Simulation summary

monoclinic Zn2PtO4 (P2/c, monoclinic) | r2SCAN | volume per atom 11.2 A^3/atom
BN (F-43m), no spin | HSE06 | volume per atom 5.8 A^3/atom; vs measured: BN (F-43m): volume 5.91 Å³/atom (diffraction)
trigonal MnAl6C4 (P-3m1, trigonal) | r2SCAN | volume per atom 12.6 A^3/atom
GaAlP2 (P63mc) | r2SCAN | volume per atom 20.4 A^3/atom